fcc calcium metal, ε_biax = -3% in the (001) plane by GGA-PBEsol => volume 39.5 Å³ per atom [lab value: unstrained Ca (Fm-3m): volume = 43.63 Å³/atom (299 K, diffraction)]
α-Sn in Fd-3m by GGA-PBEsol => volume 35.0 Å³ per atom [lab value: volume = 34.19 Å³/atom (diffraction)]
Al3PN2 in I-4m2 by PET-OMAD-S (machine-learned potential) => volume 13.2 Å³ per atom
3C-gallium monophosphide, ε_biax = -2% in the (111) plane by GGA-PBEsol => volume 19.5 Å³ per atom [lab value: unstrained GaP (F-43m): volume = 20.24 Å³/atom (diffraction)]
Zn4Se3S in P-43m by GGA-PBEsol => volume 21.6 Å³ per atom
AlB2P2As in I-4m2, under uniaxial strain of +1.5% in the [001] direction by WC => volume 15.1 Å³ per atom
BaAlGeH in P3m1, ε_biax = -2% in the (0001) plane by BLYP => volume 22.7 Å³ per atom [lab value: unstrained BaAlGeH (P3m1): volume = 21.32 Å³/atom (300 K, diffraction)]
3C-SiC in F-43m, -2.4% uniaxial strain along [110] by optB88-vdW => volume 10.3 Å³ per atom [lab value: unstrained SiC (F-43m): volume = 10.35 Å³/atom (diffraction)]
zinc-blende indium monophosphide in F-43m by GGA-PBE => volume 26.4 Å³ per atom [lab value: volume = 25.41 Å³/atom (diffraction)]
AlBN2 in P-4m2 by optB88-vdW => volume 8.2 Å³ per atom
face-centered cubic aluminium, at p = 12 GPa by EAM (force field) => volume 14.8 Å³ per atom [lab value: Al (Fm-3m) at ambient pressure: volume = 16.60 Å³/atom (diffraction)]
rhombohedral Al4C3 in R-3m, at 5 GPa by GGA-PBEsol => volume 11.2 Å³ per atom [lab value: Al4C3 (R-3m) at ambient pressure: volume = 11.42 Å³/atom (diffraction)]
D019 Ti3Sn in P63/mmc by PET-OMat-S (machine-learned potential) => volume 18.0 Å³ per atom
B1 hafnium(IV) carbide by r²SCAN => volume 12.5 Å³ per atom
antifluorite Rb2Se in Fm-3m by GGA-PBEsol => volume 41.8 Å³ per atom [lab value: volume = 42.97 Å³/atom (diffraction)]
wurtzite AlN in P63mc by GGA-PBEsol => volume 10.5 Å³ per atom [lab value: volume = 10.43 Å³/atom (diffraction)]